{"formula": "B8C4SeS3", "sg": "C2", "xc": "r²SCAN", "volume per atom [A^3/atom]": 9.1}
{"formula": "Nb4MoW3B4", "sg": "Cm", "xc": "PET-MAD-S 1.6 (machine-learned potential)", "volume per atom [A^3/atom]": 12.9}
{"formula": "Ba2SrFeO6", "sg": "No. 87", "xc": "PET-OMat-S (machine-learned potential)", "volume per atom [A^3/atom]": 15.5}
{"formula": "LaHfNbN3", "sg": "P21/m", "xc": "SevenNet-l3i5 (machine-learned potential)", "volume per atom [A^3/atom]": 13.5}
{"formula": "SrAu6Ge", "sg": "R-3m", "xc": "r²SCAN", "volume per atom [A^3/atom]": 22.1}
{"formula": "cesium hexabromouranate(IV)", "sg": "No. 225", "xc": "GGA-PBEsol", "volume per atom [A^3/atom]": 37.0}
{"formula": "Ba2MoO4", "sg": "No. 139", "xc": "r²SCAN", "volume per atom [A^3/atom]": 15.5}
{"formula": "W3Se4STe", "sg": "No. 1", "xc": "PET-OMat-S+D3(BJ) (machine-learned potential)", "volume per atom [A^3/atom]": 20.5}
{"formula": "δ-TiCu", "sg": "P4/mmm", "lab value": "volume = 14.08 Å³/atom (diffraction)", "xc": "vdW-DF-cx", "volume per atom [A^3/atom]": 13.7}
{"formula": "PtSeS", "sg": "No. 10", "xc": "r2SCAN+D3(BJ)", "volume per atom [A^3/atom]": 20.5}
{"formula": "Sr4CaCdN2Bi2", "sg": "No. 123", "xc": "SevenNet-l3i5 (machine-learned potential)", "volume per atom [A^3/atom]": 27.1}
{"formula": "Ta4RhGa", "sg": "No. 97", "xc": "HSE06", "volume per atom [A^3/atom]": 16.9}
{"formula": "CoPTe", "sg": "P213", "xc": "r²SCAN", "volume per atom [A^3/atom]": 16.5}
{"formula": "dicobalt germanide", "sg": "No. 129", "xc": "SevenNet-l3i5 (machine-learned potential)", "volume per atom [A^3/atom]": 12.3}
{"formula": "cadmium sulfide", "sg": "No. 160", "lab value": "CdS (F-43m): volume = 24.81 Å³/atom (diffraction)", "xc": "PET-OMAD-S+D3(BJ) (machine-learned potential)", "volume per atom [A^3/atom]": 24.0}
{"formula": "CrMo2C2", "sg": "No. 12", "xc": "HSE12", "volume per atom [A^3/atom]": 11.0}
{"formula": "RuIr3Co2", "sg": "No. 2", "xc": "GGA-PBEsol", "remark": "not the ground state", "volume per atom [A^3/atom]": 12.8}
{"formula": "La3Al4", "sg": "Immm", "xc": "SG4", "volume per atom [A^3/atom]": 26.7}
{"formula": "ZrMnGe2", "sg": "P4/nmm", "xc": "PET-OMat-S (machine-learned potential)", "volume per atom [A^3/atom]": 16.8}
{"formula": "ScZrSnC", "sg": "P63mc", "xc": "GGA-PBEsol", "volume per atom [A^3/atom]": 17.6}
{"formula": "TiCrP", "sg": "No. 189", "lab value": "volume = 12.96 Å³/atom (diffraction)", "xc": "rMS-RPBEl", "volume per atom [A^3/atom]": 12.7}
{"formula": "Ca2LaSbO6", "sg": "No. 14", "xc": "MACE-MPA-0 (machine-learned potential)", "volume per atom [A^3/atom]": 14.4}
{"formula": "Fe8Ni", "sg": "No. 139", "xc": "GGA-PBEsol", "volume per atom [A^3/atom]": 11.0}
{"formula": "IrSnSe4", "sg": "No. 12", "xc": "r2SCAN+D3(BJ)", "volume per atom [A^3/atom]": 23.1}
{"formula": "germanium dioxide", "sg": "No. 15", "lab value": "GeO2 (P42/mnm): volume = 9.20 Å³/atom (diffraction)", "xc": "GGA-PBEsol", "volume per atom [A^3/atom]": 13.2}
{"formula": "Ba4CaTe5", "sg": "R-3m", "xc": "GGA-PBEsol", "volume per atom [A^3/atom]": 39.5}
{"formula": "YLu7N4Bi4", "sg": "I-42m", "xc": "r²SCAN", "volume per atom [A^3/atom]": 22.1}
{"formula": "V3Te2", "sg": "I4/mmm", "xc": "r2SCAN+D3(BJ)", "volume per atom [A^3/atom]": 18.9}
{"formula": "Co2NiPd11Sb2", "sg": "No. 139", "xc": "GGA-PBEsol", "volume per atom [A^3/atom]": 14.6}
{"formula": "Ca2PdCuAl4", "sg": "Amm2", "xc": "MACE-MPA-0 (machine-learned potential)", "volume per atom [A^3/atom]": 19.4}
{"formula": "AlIn2N2P", "sg": "No. 44", "xc": "r²SCAN", "volume per atom [A^3/atom]": 16.6}
{"formula": "NbWB", "sg": "No. 63", "xc": "GGA-PBEsol", "volume per atom [A^3/atom]": 12.7}